DFT results

r2SCAN+rVV10 predicts that AlCl3 (R-3) (on the lattice of FeCl3) has a hole mass (harmonic mean over directions) of 1.291 m_e.

PET-OMat-S (machine-learned potential) predicts that MoCo3GeSi3 (R3) (at 2 GPa) has a volume of 12.3 Å³/atom.

DFT (LDA) gives ruthenium metal (at 2.5 GPa) a volume of 13.1 Å³/atom. Experiment gives Ru (P63/mmc) at ambient pressure a volume of 13.55 Å³/atom (diffraction).

rSCAN gives MgZnO2 (Cmmm) (remark: doubtful: it includes the strain energy of another functional's geometry) a formation energy of -2.28 eV/atom.

PET-MAD-S 1.6 (machine-learned potential) gives Sn2P (I41/amd) (+2.25% biaxial strain in the (001) plane, other dimensions held) an energy relative to the unstrained cell of 9.555 meV/atom and a mean in-plane stress, positive in tension of 2.754 GPa.

DFT-PBEsol predicts that ZrTi (Pm-3m) (at 5 GPa) has a density of states within about 0.2 eV of the Fermi level of 1.994 states/eV per atom and a mean Fermi velocity of 3.261 10⁵ m/s.

LAK gives WCrO6 (Cmm2) (remark: doubtful: it includes the strain energy of another functional's geometry) a formation energy of -1.87 eV/atom.

DFT-r2SCAN predicts that LaZnSbO (P4/nmm) has a calculated band gap of 0.20 eV.

DFT-PBE gives wurtzite aluminium antimonide an elastic constant C33 of 104.6 GPa and an elastic constant C44 of 23.02 GPa.

DFT (LDA) gives MgSnO2 (P4mm) a formation energy of -2.01 eV/atom.

GW (G0W0 from PBE) gives α-caesium chloride (Pm-3m) (+0.5% biaxial strain in the (111) plane) a calculated smallest direct gap of 7.830 eV. When unstrained CsCl (Pm-3m) is measured, the band gap is 8.3 eV.

DFT-PBEsol gives TiVO4 (P-421m) (-3% uniaxial strain along [001], other dimensions held) (remark: doubtful) an energy relative to the unstrained cell of 13.67 meV/atom.

SevenNet-0 (machine-learned potential) gives Li2TaSbO6 (R-3) a bulk modulus of 137 GPa.

SCAN gives HfSi2 (I4/mmm) a density of states within about 0.2 eV of the Fermi level of 0.585 states/eV per atom, a mean Fermi velocity of 6.156 10⁵ m/s and an energy relative to the Cmcm structure of 263.3 meV/atom.

DFT-r2SCAN gives Al2AsN (Cm) (-1% biaxial strain in the (010) plane) an energy relative to the unstrained cell of 2.053 meV/atom and a mean in-plane stress, positive in tension of -2.060 GPa.

SCAN gives cubic CsPbCl3 (Pm-3m) a volume of 35.8 Å³/atom. Experimentally, it has a volume of 35.22 Å³/atom (diffraction).

DFT-PBEsol gives ScInO3 (R32) (-1.5% biaxial strain in the (0001) plane) an energy relative to the unstrained cell of 5.929 meV/atom and a mean in-plane stress, positive in tension of -4.959 GPa.

vdW-DF predicts that NbWSe3Te (P3m1) has a volume of 25.5 Å³/atom.

DFT-PBE predicts that a two-dimensional (2D) nanosheet of SnPtSe2S2 (+3% biaxial strain in its plane) has a lowest optical phonon at the zone centre (negative if imaginary) of 85.90 cm⁻¹.

revPBE predicts that Al3B3N5As (P3m1) (on the lattice of Ga3B3N5As) has a calculated band gap of 0.00 eV.

DFT-PBE predicts that marcasite-type ruthenium diphosphide has a calculated smallest direct gap of 0.976 eV.

SevenNet-0 (machine-learned potential) predicts that CuCd2ZnO4 (Pm) has a bulk modulus of 99 GPa.

DFT-PBE gives lead niobate (R3) (-1% biaxial strain in the (0001) plane) (remark: doubtful) a hole mass (harmonic mean over directions) of 2.156 m_e.

SevenNet-l3i5 (machine-learned potential) predicts that Mo3TlTe3 (P63/m) has a volume of 27.2 Å³/atom. In experiments on Mo3TlTe3 (P63/m), the volume is 25.20 Å³/atom (diffraction).

rSCAN predicts that Sn3GeO8 (P2) (+2% uniaxial strain along [010]) (remark: doubtful) has a hole mass (harmonic mean over directions) of 2.693 m_e.

DFT-PBEsol predicts that 3C-aluminium nitride has an energy relative to the wurtzite structure of 22.43 meV/atom.

DFT-r2SCAN gives PbAs2S4 (Pnma) an electron effective mass of 0.28 m_e.

DFT-PBEsol gives In4Sb3As (P3m1) a formation energy of -0.08 eV/atom.

DFT-PBEsol gives CoFeN2 (P-4m2) a lowest optical phonon at the zone centre (negative if imaginary) of 125.9 cm⁻¹.

DFT-HSE06 predicts that RuZrCrN3 (I4mm) (on the lattice of HfZrCrN3) has a calculated band gap of 0.00 eV.

SevenNet-l3i5 (machine-learned potential) predicts that Hf2Au (I4/mmm) has a volume of 20.6 Å³/atom. Experiment gives it a volume of 20.19 Å³/atom (diffraction).

rev-vdW-DF2 predicts that Ag4Ga4SSe7 (Pm) (on the lattice of In4Ga4SSe7) has a mean distance to the nearest neighbour of 2.438 Å and a mean distance from the Ag site to its 4 nearest neighbours of 2.661 Å.